DFT (r2SCAN) run on NbSiC2 (#156) finished: near-Fermi-level density of states (DOS, window half-width ≈ 0.2 eV) = 0.199 states/eV per atom
DFT-PBEsol run on LiMgAlF6 (#149) finished: static dielectric constant κ = 5.8
DFT-PBEsol run on rock-salt NaCl (Fm-3m) finished: length of lattice vector a = 5.595 Å, mass density = 2.217 g cm⁻³, avg. NN distance rNN = 2.797 Å; vs measured: a = 5.628 Å (rock salt, native rock salt, trace KCl), density 2.16 g/cm³ (300 K)
PBE+D3(BJ) run on HfSeS (P-3m1), -1.5% biaxial strain in the (0001) plane finished: length of lattice vector a = 3.602 Å, unit cell dimension c = 23.82 Å, mass density = 7.187 g cm⁻³, avg. NN distance rNN = 2.591 Å, shortest S–X distance (X in the first shell) = 2.536 Å, distance from S to its farthest first-shell neighbor = 2.538 Å
DFT (r2SCAN) run on Mg2Zn3O5 (#8) finished: length of lattice vector a = 10.67 Å, unit cell dimension b = 3.232 Å, unit cell dimension c = 7.891 Å, mass density = 4.559 g cm⁻³, avg. NN distance rNN = 1.966 Å, lattice angle β of the conventional cell = 119.6 degrees
PBE+D3(BJ) run on AgTe (#216), cell parameters taken from AgSe finished: near-Fermi-level density of states (DOS, window half-width ≈ 0.2 eV) = 0.640 states/eV per atom, mean magnitude of the group velocity on the Fermi surface = 7.320 10⁵ m/s, C11 = 102.4 GPa, C12 = 127.2 GPa, C44 = -21.11 GPa
PET-OMat-S (machine-learned potential) run on scheelite-type sodium lanthanum tungstate (#82), +2% strain applied along the [001] axis finished: mean atomic volume = 14.6 A^3/atom
GW (G0W0@PBE) run on tausonite (strontium titanate), +2% strain applied along the [110] axis finished: calculated bandgap energy = 3.21 eV; vs measured: unstrained SrTiO3 (Pm-3m): band gap 3.2 eV (bulk)
DFT-PBE run on wurtzite CdSe (P63mc), +0.75% biaxial strain in the (0001) plane finished: min. optical phonon freq. at Γ (imag. as negative) = 35.00 1/cm
DFT-PBE run on Co2Cu (I4/mcm) finished: magnetization M = 1.11 μB/atom
DFT-PBE run on Hg3CdS2Te2 (#123) finished: E_f = -0.02 eV/atom
DFT-PBEsol run on wurtzite mercury selenide (#186) (remark: without LO-TO splitting) finished: highest optical phonon frequency at Γ = 176 1/cm; vs measured: HgSe (F-43m): highest zone-centre phonon 132 cm⁻¹ (far-infrared reflectivity)